Simulation summary

Crystal & Space group & Case & Method & Electron affinity (EA) [eV] & lab value \\
\hline
Cs$_{2}$PaF$_{7}$ (cesium protactinium fluoride) & C2/c & (10$\bar{1}$) surface, F-terminated, with Cs beneath, from the bulk band edges & DFT-HSE06 & 2.45 & - \\
orthorhombic SnSe(011) & Pnma & Se-terminated, with Sn beneath, from the bulk band edges & r2SCAN+rVV10 & 4.09 & SnSe (orthorhombic (GeS-type, Pnma)): electron affinity 4.03 eV ((100) face, photoemission plus optical absorption) \\
Y$_{3}$CuGeS$_{7}$(10$\bar{1}$0) & P6$_{3}$ & S-terminated, with S and Y beneath, from the bulk band edges & DFT-HSE06 & 3.43 & - \\
GaCr(BO3)2 & R-3 & (01-12) surface, ending in half a plane of O over half a plane of B2O2, half a plane of O and GaCr, from the bulk band edges & r2SCAN+U & 4.62 & - \\
ordered Mg$_{0.75}$Zn$_{0.25}$O(001) & Pmmm & terminated by half a layer of ZnO, with MgO beneath, from the bulk band edges & DFT-HSE06 & 1.50 & - \\
ordered In$_{0.75}$Ga$_{0.25}$Sb(210) & P$\bar{4}$3m & terminated by half a layer of InGa, with Sb beneath, from the bulk band edges & r2SCAN+rVV10 & 4.42 & - \\
chalcopyrite AgGaS$_{2}$(101) & I$\bar{4}$2d & S-terminated, with Ga beneath, from the bulk band edges & DFT-r2SCAN & 4.57 & - \\
YCuSe$_{2}$ (yttrium copper selenide) & C2/m & (001) surface, Se-terminated, with Y beneath, from the bulk band edges & DFT-r2SCAN & 3.23 & - \\